Computed values

formula; symmetry; system; theory; result; experiment
TiAg; P4/mmm; -; PBEsol+SOC; "DOS within ~0.2 eV of E_F 1.311 states/eV per atom; average band velocity magnitude at E_F 3.639 10⁵ m/s"; -
Ga₇N₃Sb₄; R3, #146; -; r2SCAN; volume 19.6 Å³/atom; -
InS; Fmm2; -; r2SCAN+D3(BJ); enthalpy of formation -0.76 eV atom⁻¹; InS (Pnnm): formation enthalpy -32 kcal/mol (298 K)
In4Se3S; R3m; at 0.5 GPa; r2SCAN+D4; calculated E_g 0.91 eV; -
WVS3Se; P3m1; -; SCAN+rVV10; enthalpy of formation -0.90 eV atom⁻¹; -
Fe3Ge; Fm-3m; +2.4% uniaxial strain along [111]; optB88-vdW; "DOS within ~0.2 eV of E_F 0.816 states/eV per atom; average band velocity magnitude at E_F 2.661 10⁵ m/s; spin polarization near the Fermi level -22.67 %; largest on-site spin moment 2.533 Bohr magnetons; energy relative to the unstrained structure 5.775 meV per atom; σ_uniaxial (tensile > 0) 6.369 GPa"; unstrained Fe3Ge (Pm-3m): ordered moment 2.2 μB (for Fe, magnetization and Mossbauer spectroscopy)
intermetallic Nb₄RuMo₃; P4/mmm, #123; -; PBEsol; incompressibility 238 GPa; -
Y2ZrN3; C2/m; -; LDA; DOS within ~0.4 eV of E_F 0.193 states/eV per atom; -
yttrium manganese gallium carbide YMn₂Ga₂C; P4/mmm, #123; uniaxial [100] strain of -3%; PBEsol; volume 13.4 Å³/atom; -
Cu2Al2S3O; Pm; -; PBEsol; enthalpy of formation -0.99 eV atom⁻¹; -
intermetallic Ti₃Ir₂Ga₃; P-62m, #189; lattice parameters set to Ti₃Co₂Ga₃ values; r2SCAN; DOS within ~0.2 eV of E_F 0.301 states/eV per atom; -
sodium actinium yttrium sulfide Na₂AcYS₄; P2/m, #10; external pressure of 4.5 GPa; r2SCAN; calculated E_g (direct) 2.664 eV; -
ScZr3O; Pm-3m; -; LDA; enthalpy of formation -1.31 eV atom⁻¹; -
beryllium gallium aluminum selenide BeGaAlSe₄; I-4, #82; +1.6% biaxial strain parallel to (001), zero out-of-plane strain; WC; "energy relative to the unstrained structure 3.538 meV per atom; average in-plane stress (tensile positive) 1.678 GPa"; -
KAlSbH; R3m, #160; (0001) in-plane biaxial strain of +2%; vdW-DF3-opt1; average in-plane stress (tensile positive) 1.620 GPa; -
kesterite Ag₂ZnSiS₄; -; -; HSE06; "calculated E_g (direct) 2.995 eV; hole effective mass m_h* harmonically averaged over directions 0.917 m_0"; Ag2ZnSiS4 (monoclinic, Pc): band gap 3.28 eV (direct)